Simulation summary

tetragonal Hf$_2$NbN$_3$ (I4/mmm) | MACE-MPA-0 (machine-learned potential) | mean atomic volume: 11.5 Å³ per atom
monoclinic Ga$_2$AlP$_3$ (Cc) | PET-OMat-S (machine-learned potential) | mean atomic volume: 20.9 Å³ per atom
willemite-II Si$_3$N$_4$, under 15 GPa pressure | r2SCAN | mean atomic volume: 9.1 Å³ per atom [experimental value: Si3N4 (P63/m) at ambient pressure: volume 10.42 Å³/atom (diffraction)]
rhombohedral LaSbSc$_2$O$_6$ (R32) | PBEsol | mean atomic volume: 12.9 Å³ per atom
monoclinic ordered Hf$_{0.5}$Ti$_{0.5}$IrSi$_2$ (Pm) | PBEsol | mean atomic volume: 14.5 Å³ per atom
bcc W | PBEsol | mean atomic volume: 15.7 Å³ per atom [experimental value: volume 15.85 Å³/atom (298 K, diffraction)]
tetragonal SrAg$_2$Si$_2$ (I4/mmm) | r2SCAN | mean atomic volume: 20.2 Å³ per atom [experimental value: volume 20.11 Å³/atom (diffraction)]
zinc-blende GaSb (F$\bar{4}$3m) | CHGNet 0.3.0+D3(BJ) (machine-learned potential) | mean atomic volume: 28.3 Å³ per atom
tetragonal InSb (P4/nmm) | PBE+D3(BJ) | mean atomic volume: 27.6 Å³ per atom [experimental value: InSb (F-43m): volume 33.98 Å³/atom (diffraction)]
cubic CsHgBr$_3$ (Pm$\bar{3}$m) | PET-MAD-S 1.6 (machine-learned potential) | mean atomic volume: 35.0 Å³ per atom [experimental value: volume 38.42 Å³/atom (diffraction)]
tetragonal Hf$_2$Au (I4/mmm) | PBEsol | mean atomic volume: 19.7 Å³ per atom [experimental value: volume 20.19 Å³/atom (diffraction)]
monoclinic Hf$_3$NbS$_8$ (P2/m), +1.5% [010] uniaxial strain | PBE+D3(BJ) | mean atomic volume: 20.8 Å³ per atom
tetragonal Cs$_2$SnClI$_5$ (I4mm), under 4 GPa pressure | PW91 | mean atomic volume: 35.9 Å³ per atom
orthorhombic ordered PdIn$_{1.5}$Al$_{0.5}$ (Cmmm) | AM05 | mean atomic volume: 20.6 Å³ per atom
rhombohedral ordered Ge$_{1.5}$Si$_{1.5}$N$_4$ (R$\bar{3}$m), +2.4% [1$\bar{1}$00] uniaxial strain | PBEsol | mean atomic volume: 9.3 Å³ per atom
monoclinic Zr$_2$TiSSe$_5$ (Cm) | r2SCAN+D3(BJ) | mean atomic volume: 23.9 Å³ per atom
trigonal InGa$_4$AlAs$_6$ (P3m1) | GFN1-xTB (tight binding) | mean atomic volume: 23.8 Å³ per atom
rock-salt LaS (Fm-3m) | PET-OMAD-S (machine-learned potential) | mean atomic volume: 24.7 Å³ per atom [experimental value: volume 25.08 Å³/atom (diffraction)]
trigonal HfMo$_5$CN$_5$ (P3m1) | PBE | mean atomic volume: 10.4 Å³ per atom
TiFe (Pm-3m), at 2 GPa | PBE | mean atomic volume: 12.8 Å³ per atom [experimental value: TiFe (Pm-3m) at ambient pressure: volume 13.18 Å³/atom (diffraction)]
S (P3221), +1.5% biaxial strain in the (0001) plane | rev-vdW-DF2 | mean atomic volume: 24.1 Å³ per atom [experimental value: unstrained S (Fddd): volume 25.32 Å³/atom (diffraction)]
pyrite CuS$_2$, starting from the Pa-3 structure | PBE+D3(BJ) | mean atomic volume: 15.7 Å³ per atom [experimental value: volume 16.17 Å³/atom (diffraction)]
TaW3N4 (Amm2) | r2SCAN | mean atomic volume: 10.3 Å³ per atom
α-AgSbS$_2$ (C2/c), +0.75% [001] uniaxial strain | PBE | mean atomic volume: 24.7 Å³ per atom [experimental value: unstrained AgSbS2 (C2/c): volume 23.17 Å³/atom (diffraction)]